We ran GGA-PBEsol on CuNi (P4/mmm, no. 123) (at the lattice parameters of AuCu) and found that its electronic DOS in a window of about ±0.2 eV centered on the Fermi energy is 1.549 states/eV per atom, its Fermi-surface average of v_F is 2.162 10⁵ m/s, its DOS spin polarization near E_F is -71.67 % and its maximum local spin moment is 0.401 Bohr magnetons. When RhO2 (P42/mnm) (-3% biaxial strain in the (110) plane) is calculated with GGA-PBEsol, the electronic DOS in a window of about ±0.2 eV centered on the Fermi energy is 0.556 states/eV per atom, the direction-averaged Drude plasma frequency is 3.750 eV, the ρ × λ (directional average) is 11.26 10⁻¹⁶ Ω m², the strain energy E_s is 40.80 meV per atom and the average in-plane stress (tensile positive) is -22.57 GPa. We ran WC on RuO2 (P42/mnm) (+1% uniaxial strain along [001]) and found that its electronic DOS in a window of about ±0.2 eV centered on the Fermi energy is 0.550 states/eV per atom, its strain energy E_s is 1.398 meV per atom and its uniaxial tensile stress (negative in compression) is 4.324 GPa. We ran r2SCAN+SOC on Ti2MoHfN4 (P4mm, no. 99) and found that its electronic DOS in a window of about ±0.2 eV centered on the Fermi energy is 0.477 states/eV per atom. When InGaTe2 (P4/mmm) is calculated with GGA-PBE (remark: doubtful), the electronic DOS in a window of about ±0.2 eV centered on the Fermi energy is 0.482 states/eV per atom and the Fermi-surface average of v_F is 7.655 10⁵ m/s. We ran GGA-PBEsol on AgMo (Pmma, no. 51) (at the lattice parameters of MoIr) and found that its electronic DOS in a window of about ±0.2 eV centered on the Fermi energy is 0.685 states/eV per atom and its Fermi-surface average of v_F is 4.622 10⁵ m/s. We ran GGA-PBEsol on rock-salt zirconium mononitride (ε_biax = -3% in the (001) plane, all other strains zero) and found that its electronic DOS in a window of about ±0.2 eV centered on the Fermi energy is 0.305 states/eV per atom, its Fermi-surface average of v_F is 10.70 10⁵ m/s, its direction-averaged Drude plasma frequency is 9.359 eV, its bare in-plane plasma frequency ω_p,ab is 9.469 eV, its intraband plasma energy for polarisation parallel to the c axis is 9.136 eV and its ρ × λ (directional average) is 6.284 10⁻¹⁶ Ω m². Measurements on ZrN (Fm-3m) find a plasma energy of 8.07 eV (at room temperature, by spectroscopic ellipsometry, on an epitaxial film) and a plasma energy of 7.66 eV (film, 295 K, Drude-Lorentz fit to published optical spectra). We ran r²SCAN on iridium dioxide (P42/mnm, no. 136) and found that its electronic DOS in a window of about ±0.2 eV centered on the Fermi energy is 0.473 states/eV per atom, its direction-averaged Drude plasma frequency is 3.921 eV, its bare in-plane plasma frequency ω_p,ab is 4.249 eV, its intraband plasma energy for polarisation parallel to the c axis is 3.164 eV, its ρ × λ (directional average) is 11.96 10⁻¹⁶ Ω m² and its ρλ perpendicular to the c-axis is 10.60 10⁻¹⁶ Ω m². When Sn2Cu3Pd3 (P-6m2, no. 187) (at the lattice parameters of Ni3Cu3Sn2) is calculated with GGA-PBEsol, the electronic DOS in a window of about ±0.2 eV centered on the Fermi energy is 0.371 states/eV per atom. When MoTiC (R3m, no. 160) (at the lattice parameters of WMoC) is calculated with optB88-vdW, the electronic DOS in a window of about ±0.2 eV centered on the Fermi energy is 0.733 states/eV per atom and the Fermi-surface average of v_F is 2.658 10⁵ m/s. We ran GGA-PBE on fcc copper and found that its electronic DOS in a window of about ±0.2 eV centered on the Fermi energy is 0.307 states/eV per atom and its Fermi-surface average of v_F is 10.78 10⁵ m/s. When hexagonal ReB2 (P63/mmc) is calculated with r²SCAN, the electronic DOS in a window of about ±0.2 eV centered on the Fermi energy is 0.198 states/eV per atom, the direction-averaged Drude plasma frequency is 6.189 eV, the bare in-plane plasma frequency ω_p,ab is 4.587 eV, the intraband plasma energy for polarisation parallel to the c axis is 8.534 eV, the ρ × λ (directional average) is 11.09 10⁻¹⁶ Ω m² and the ρλ perpendicular to the c-axis is 17.73 10⁻¹⁶ Ω m². We ran GGA-PBEsol on bcc lithium metal and found that its electronic DOS in a window of about ±0.2 eV centered on the Fermi energy is 0.483 states/eV per atom, its Fermi-surface average of v_F is 8.310 10⁵ m/s, its G_H is 4.17 GPa, its modulus of elasticity (Hill average) is 11.33 GPa, its elastic tensor component C11 is 14.43 GPa and its elastic tensor component C12 is 12.90 GPa. Experiment gives it a shear modulus of 4.3 GPa (bcc), a Young's modulus of 11.5 GPa (bcc), a C11 of 13.5 GPa (bcc, 298 K) and a C12 of 11.3 GPa (bcc, single crystal, 298 K, adiabatic). We ran WC on BaAuAs (P-6m2, no. 187) and found that its electronic DOS in a window of about ±0.2 eV centered on the Fermi energy is 0.237 states/eV per atom and its Fermi-surface average of v_F is 2.638 10⁵ m/s. We ran GGA-PBEsol on NiCoTa2 (Pmmm, no. 47) (at the lattice parameters of W2CoNi) and found that its electronic DOS in a window of about ±0.2 eV centered on the Fermi energy is 0.827 states/eV per atom, its Fermi-surface average of v_F is 4.371 10⁵ m/s, its direction-averaged Drude plasma frequency is 6.522 eV and its ρ × λ (directional average) is 6.204 10⁻¹⁶ Ω m². When B11 AuTi is calculated with r²SCAN, the electronic DOS in a window of about ±0.2 eV centered on the Fermi energy is 0.503 states/eV per atom and the Fermi-surface average of v_F is 4.444 10⁵ m/s. We ran r²SCAN on elemental silver (Fm-3m, no. 225) (-0.75% isotropic strain within the (001) plane) and found that its electronic DOS in a window of about ±0.2 eV centered on the Fermi energy is 0.256 states/eV per atom, its Fermi-surface average of v_F is 14.75 10⁵ m/s, its direction-averaged Drude plasma frequency is 9.365 eV, its bare in-plane plasma frequency ω_p,ab is 9.365 eV, its intraband plasma energy for polarisation parallel to the c axis is 9.366 eV and its ρ × λ (directional average) is 8.446 10⁻¹⁶ Ω m². As measured, unstrained Ag (Fm-3m) has a plasma energy of 9.01 eV (Drude fit by eye to infrared optical constants), a plasma energy of 9.2 eV (Drude plasma energy) and a plasma energy of 9.1 eV (300 K, infrared Drude fit). When lutetium (P63/mmc, no. 194) (ε_biax = +3% in the (0001) plane, all other strains zero) is calculated with r²SCAN, the electronic DOS in a window of about ±0.2 eV centered on the Fermi energy is 1.686 states/eV per atom, the Fermi-surface average of v_F is 2.974 10⁵ m/s, the direction-averaged Drude plasma frequency is 3.941 eV, the bare in-plane plasma frequency ω_p,ab is 3.396 eV, the intraband plasma energy for polarisation parallel to the c axis is 4.852 eV and the ρ × λ (directional average) is 10.61 10⁻¹⁶ Ω m². We ran SCAN on In2Li3 (R-3m, no. 166) and found that its electronic DOS in a window of about ±0.2 eV centered on the Fermi energy is 0.199 states/eV per atom. When TiRuCN (P3m1) (on the lattice of TiHfCN) is calculated with GGA-PBE, the electronic DOS in a window of about ±0.2 eV centered on the Fermi energy is 0.582 states/eV per atom and the Fermi-surface average of v_F is 3.169 10⁵ m/s. We ran WC on TiW4 (R-3m, no. 166) and found that its electronic DOS in a window of about ±0.2 eV centered on the Fermi energy is 0.439 states/eV per atom. We ran WC on Cu2TaTi (Pmmm, no. 47) and found that its electronic DOS in a window of about ±0.2 eV centered on the Fermi energy is 0.937 states/eV per atom and its Fermi-surface average of v_F is 4.008 10⁵ m/s. We ran r²SCAN on TiHfSi (F-43m, no. 216) (remark: doubtful: the run may have ended in a false, metastable or unconverged electronic or spin state) and found that its electronic DOS in a window of about ±0.2 eV centered on the Fermi energy is 2.305 states/eV per atom, its Fermi-surface average of v_F is 1.733 10⁵ m/s and its maximum local spin moment is 0.000 Bohr magnetons. When ordered GaP0.5As0.5 (R-3m, no. 166) (at the lattice parameters of Al2PAs) is calculated with r²SCAN, the electronic DOS in a window of about ±0.2 eV centered on the Fermi energy is 0.444 states/eV per atom and the Fermi-surface average of v_F is 8.199 10⁵ m/s. When SbIn (Pm-3m) (on the lattice of RhIn) is calculated with LAK (remark: doubtful), the electronic DOS in a window of about ±0.2 eV centered on the Fermi energy is 0.365 states/eV per atom. We ran r2SCAN+rVV10 on Ge2SiC (P-4m2, no. 115) (-3% isotropic strain within the (001) plane) and found that its electronic DOS in a window of about ±0.2 eV centered on the Fermi energy is 0.058 states/eV per atom, its strain energy E_s is 22.14 meV per atom and its average in-plane stress (tensile positive) is -7.500 GPa. We ran LDA on antifluorite Mg2Sn (Fm-3m) (at 1.5 GPa) and found that its electronic DOS in a window of about ±0.2 eV centered on the Fermi energy is 0.066 states/eV per atom. We ran r²SCAN on Al2Ni (P-3m1, no. 164) and found that its electronic DOS in a window of about ±0.2 eV centered on the Fermi energy is 0.356 states/eV per atom, its Fermi-surface average of v_F is 6.637 10⁵ m/s, its direction-averaged Drude plasma frequency is 6.377 eV, its bare in-plane plasma frequency ω_p,ab is 6.312 eV, its intraband plasma energy for polarisation parallel to the c axis is 6.506 eV and its ρ × λ (directional average) is 9.799 10⁻¹⁶ Ω m². When AlPdLi2 (F-43m, no. 216) is calculated with WC, the electronic DOS in a window of about ±0.2 eV centered on the Fermi energy is 0.364 states/eV per atom and the Fermi-surface average of v_F is 8.558 10⁵ m/s. When NiAs-type palladium monotelluride is calculated with GGA-PBE, the electronic DOS in a window of about ±0.2 eV centered on the Fermi energy is 0.489 states/eV per atom and the Fermi-surface average of v_F is 6.018 10⁵ m/s. When TaSiC2 (P-4m2) is calculated with optB88-vdW, the electronic DOS in a window of about ±0.2 eV centered on the Fermi energy is 0.240 states/eV per atom. We ran LDA on WSi (Pm-3m) and found that its electronic DOS in a window of about ±0.2 eV centered on the Fermi energy is 1.065 states/eV per atom and its Fermi-surface average of v_F is 4.703 10⁵ m/s.